Computed values

Task: estimate the HSE06 result for NSi2SrZn2 in Fmmm.
Answer: volume 17.4 Å³ per atom

Task: estimate the PBEsol result for double perovskite Ba2O6ScTa.
Answer: volume 13.8 Å³ per atom

Task: estimate the MACE-MPA-0 (machine-learned potential) result for RhPt2Sn in P4/mmm.
Answer: volume 16.2 Å³ per atom

Task: estimate the r2SCAN result for S2Sn in Fd-3m.
Answer: volume 23.7 Å³ per atom

Q: What does LDA give for GaSCl in P21/m?
A: The volume is 22.0 Å³ per atom.

Task: estimate the r2SCAN result for Cd2S5SeZn4 in R3m.
Answer: volume 21.9 Å³ per atom

Q: What does PET-OMat-S (machine-learned potential) give for CaAg2GeS4 in I222?
A: The volume is 22.8 Å³ per atom.

Q: What does HSE12s give for Hf3N4Nb in P-6m2?
A: The volume is 11.2 Å³ per atom.

Q: What does r2SCAN+SOC give for AgAlSe2 in P-4m2 (-1.5% isotropic strain within the (001) plane)?
A: The volume is 24.2 Å³ per atom.
When unstrained AgAlSe2 (I-42d) is measured, the volume is 23.83 Å³/atom (diffraction).

Q: What does r2SCAN give for K2Se2Zn in Ibam?
A: The volume is 29.4 Å³ per atom.

Task: estimate the LDA result for Sn2GeSe6 in R-3.
Answer: volume 23.6 Å³ per atom

Q: What does r2SCAN give for ordered Ba0.5Ca0.5ZnGe in P-3m1?
A: The volume is 24.4 Å³ per atom.

Task: estimate the HSEsol result for AlCuO6Sn2 in R3 (P = 8 GPa).
Answer: volume 10.2 Å³ per atom

Task: estimate the MS1 result for AlGe2Sb in I-42d (-0.8% isotropic strain within the (001) plane).
Answer: volume 26.3 Å³ per atom

Q: What does PBEsol give for SrMgInZn in R3m?
A: The volume is 26.8 Å³ per atom.

Task: estimate the LDA result for BiCdSbSn in I212121.
Answer: volume 34.3 Å³ per atom

Q: What does HSEsol give for CrV4 in I4/m?
A: The volume is 12.3 Å³ per atom.

Q: What does HISS give for Au4Ti in I4/m?
A: The volume is 16.8 Å³ per atom.

Task: estimate the PET-OMAD-S (machine-learned potential) result for COV2 in R3m.
Answer: volume 8.8 Å³ per atom

Task: estimate the PET-OMat-S (machine-learned potential) result for FeCo4Pd in P2/m.
Answer: volume 11.9 Å³ per atom

Q: What does PET-OMat-S (machine-learned potential) give for AgIO4 in I41/a?
A: The volume is 15.0 Å³ per atom.
Experiment gives AgIO4 (I41/a) a volume of 14.51 Å³/atom (diffraction).

Task: estimate the PBEsol result for AlO in Immm.
Answer: volume 12.5 Å³ per atom

Q: What does MACE-MPA-0 (machine-learned potential) give for ordered Ta0.25Nb0.75AsO in Cm?
A: The volume is 20.9 Å³ per atom.

Q: What does HSE06 give for Al2Ge2ScY in Pm?
A: The volume is 19.1 Å³ per atom.